Simulation summary

crystal; space group; system; functional; calculated Eg [eV]; experiment
Al2CuNi; No. 123; (100) in-plane biaxial strain of +1%; r2SCAN; 0.00; -
HfLi8O6; No. 148; (11-20) in-plane biaxial strain of -1.2%; PBE; 5.50; -
Sc2AlN3; No. 71; -; PBE0; 2.31; -
MoWSe4; No. 187; (0001) in-plane biaxial strain of -2.4%; LDA; 0.85; Mo0.5W0.5Se2 (monolayer, P63/mmc): optical gap 1.57 eV (monolayer, 300 K, photoluminescence)
CrTaSe4; Cmmm; -; HSE06; 0.00; -
BeSe; No. 136; -; PBE+D3; 3.93; BeSe (F-43m): band gap 4.2 eV
W2TeO9; No. 65; sheared by +3% between the [100] and [001] axes; HSE06@PBE; 2.23; -
β-Si3N4; P63/m; started as P63/m; HSE06@PBE; 5.71; Si3N4 (amorphous): band gap 5.0 eV (stoichiometric)
AlSc2YN4; No. 10; -4.5% [010] uniaxial strain; HSE06; 1.13; -
InGaSe2; -; sheet, +1% uniaxial strain along a shortest lattice vector; PBEsol; 1.56; -
AlBN2; Amm2; -; LDA; 3.14; -
Co3Ir3W2; No. 38; -; PBE; 0.00; -
NiPdPt2Si4; No. 6; (010) in-plane biaxial strain of -1%; LDA; 0.00; -
Li4Cl3Br; No. 65; -3% [100] uniaxial strain; r2SCAN; 6.49; -
Sn2SSe3; No. 156; under biaxial strain of +2% in the (0001) plane, other dimensions fixed; HSE06@PBE; 1.11; -
Zn6MoV; No. 123; (100) in-plane biaxial strain of +2.4%; PBE; 0.00; -
GeSi3O8; Immm; +1.5% biaxial strain in the (001) plane; GW (G₀W₀@PBEsol); 6.16; -
CrSb2; No. 34; -; LAK; 0.00; CrSb2 (Pnnm): band gap 0.1 eV (single crystal, activated resistivity)
WMoN2; P-3m1; +0.5% biaxial strain in the (0001) plane; PBE; 0.00; -
baddeleyite (ZrO2); -; (010) in-plane biaxial strain of -1.5%; HSE06@PBE; 5.74; unstrained ZrO2 (monoclinic, P21/c): band gap 5.83 eV (direct)
Ta3ZrSi4; No. 47; -; r2SCAN; 0.00; -
Al3GaIn2N6; No. 8; -; HSE06@PBE; 2.61; -
HInO2; Pmn21; -; HSE06@PBE; 3.48; optical gap 3.7 eV (at an unstated temperature, by diffuse reflectance, on a powder)
rhombohedral NbKO3; No. 160; -; HSE06; 3.73; -